Simulation summary

tetragonal In₂AlAs₃ (I4̄m2, no. 119) by PET-OMAD-S (machine-learned potential) → Hill-averaged shear modulus GH 27.43 GPa, VRH Young's modulus 71.02 GPa, C11 100.6 GPa, C12 27.41 GPa, C13 45.61 GPa, C33 79.91 GPa
cubic YCu (Pm3̄m, no. 221) by GGA-PBE → mean density of states in a window of roughly ±0.2 eV centred on EF 0.588 states/eV per atom, Fermi velocity averaged over the Fermi surface 5.804 10⁵ m/s
B2 RuTi (Pm-3m) by r²SCAN → λep 0.129, average distance an electron travels between collisions at room temperature 37.08 nm
hcp Cd (P6₃/mmc, no. 194), +1.6% uniaxial strain parallel to [0001] by PET-OMat-S (machine-learned potential) (remark: without LO-TO splitting) → highest optical phonon frequency at Γ 90 cm⁻¹
tetragonal Al₂AsSb (P4̄m2, no. 115), -2.4% uniaxial strain parallel to [001] by GW (G0W0 from PBE) → computed bandgap 1.19 eV
CuAlTe2 (I-42d) by PET-OMAD-S (machine-learned potential) → C44 29.89 GPa, Poisson's ratio νH in the Hill approximation 0.333, longitudinal wave velocity of the polycrystalline aggregate 3.987 km s⁻¹, vt (polycrystal) 1.997 km s⁻¹, Debye temperature (elastic) 222.4 K; vs expt.: Debye temperature 303 K (chalcopyrite)
trigonal InAlN₂ (P3m1, no. 156) by PET-OMAD-S (machine-learned potential) → C44 58.78 GPa, Poisson's ratio νH in the Hill approximation 0.307, empirically predicted hardness HV 10.67 GPa, longitudinal wave velocity of the polycrystalline aggregate 6.816 km s⁻¹, vt (polycrystal) 3.598 km s⁻¹, Debye temperature (elastic) 510.4 K
anatase (TiO₂), +2% equibiaxial strain in (001) by GFN1-xTB (tight binding) → elastic strain energy 5.222 meV/atom, mean in-plane normal stress in the tension-positive convention 4.080 GPa
Ba (Im-3m), -2.4% uniaxial strain along [111] by GGA-PBEsol → mean density of states in a window of roughly ±0.2 eV centred on EF 1.218 states/eV per atom, Fermi velocity averaged over the Fermi surface 4.000 10⁵ m/s, free-carrier plasma energy averaged over all directions 3.109 eV, ħω_p,ab 3.123 eV, intraband plasma frequency ωp (E ∥ c) 3.081 eV, directionally averaged resistivity–mean free path product 21.93 10⁻¹⁶ Ω m²
tetragonal TiWRuCu (P4mm, no. 99) by GGA-PBEsol → E_form -0.09 eV per atom
trigonal Au₂AgIn (P3m1, no. 156) by PET-OMAD-S (machine-learned potential) → E_form 0.01 eV per atom
cubic Laves phase LaAl₂ (Fd3̄m, no. 227) by PET-OMAD-S (machine-learned potential) → Hill-averaged shear modulus GH 31.59 GPa, VRH Young's modulus 80.93 GPa, C11 122.2 GPa, C12 31.24 GPa, C44 24.66 GPa, Poisson's ratio νH in the Hill approximation 0.281; vs expt.: C11 144 GPa
tetragonal PtS, -1.5% uniaxial strain parallel to [001] by GGA-PBEsol → C33 331.4 GPa, C44 23.33 GPa, elastic strain energy 2.442 meV/atom, σ (uniaxial, tension positive) -2.797 GPa, Poisson's ratio νH in the Hill approximation 0.402, longitudinal wave velocity of the polycrystalline aggregate 4.367 km s⁻¹
tetragonal AlB₂P₂As (I4̄m2, no. 119) by GGA-PBEsol → lowest ω_opt(Γ) (< 0 if imaginary) 143.1 cm⁻¹
rhombohedral B₂AsSb (R3m, no. 160) by GGA-PBEsol → me* 0.30 m_0
rock-salt TaC, at 5 GPa by r²SCAN → λep 0.918, average distance an electron travels between collisions at room temperature 3.972 nm; vs expt.: TaC (Fm-3m) at ambient pressure: electron–phonon coupling constant 0.62
Al, at 6 GPa by LDA → mean density of states in a window of roughly ±0.2 eV centred on EF 0.376 states/eV per atom, Fermi velocity averaged over the Fermi surface 14.79 10⁵ m/s
tetragonal NbN (I4₁md, no. 109) by PET-OMAD-S (machine-learned potential) → C44 167.9 GPa, Poisson's ratio νH in the Hill approximation 0.241, longitudinal wave velocity of the polycrystalline aggregate 8.057 km s⁻¹, vt (polycrystal) 4.706 km s⁻¹, Debye temperature (elastic) 705.7 K; vs expt.: NbN (hexagonal epsilon-NbN, P63/mmc): Poisson's ratio 0.272 (ceramic, 300 K, ultrasonic interferometry), longitudinal speed of sound 8.77 km/s (ceramic, 300 K, ultrasonic interferometry), transverse speed of sound 4.91 km/s (ceramic, 300 K, ultrasonic interferometry), Debye temperature 738 K (ceramic, 300 K, from elastic constants, ultrasonic interferometry)
NaNSe3 (R-3c) by revPBE (remark: doubtful: it relaxed to a cell whose proportions differ from the given one's by over 8%; without LO-TO splitting) → highest optical phonon frequency at Γ 632 cm⁻¹
cubic LiAu₃ (Pm3̄m, no. 221) by GGA-PBEsol (remark: without LO-TO splitting) → highest optical phonon frequency at Γ 303 cm⁻¹
trigonal TaWC (P3m1, no. 156) by GGA-PBEsol → directionally averaged resistivity–mean free path product 10.91 10⁻¹⁶ Ω m², ρλ figure of merit for basal-plane transport 11.59 10⁻¹⁶ Ω m², ρ0λ along c 9.750 10⁻¹⁶ Ω m², Poisson's ratio νH in the Hill approximation 0.256, longitudinal wave velocity of the polycrystalline aggregate 5.762 km s⁻¹, vt (polycrystal) 3.301 km s⁻¹
hexagonal LaAuGe (P6₃mc, no. 186) by GGA-PBEsol → mean atomic volume 23.0 Å³/atom; vs expt.: volume 23.45 Å³/atom (diffraction)
rhombohedral MgGeN₂ (R3̄m, no. 166) by GGA-PBEsol → mean atomic volume 9.5 Å³/atom
hexagonal La2O3 (P-3m1), -1.2% uniaxial strain along [0001] by PBE0@PBE → computed bandgap 6.41 eV; vs expt.: unstrained La2O3 (P-3m1): band gap 6.0 eV (indirect, approximate)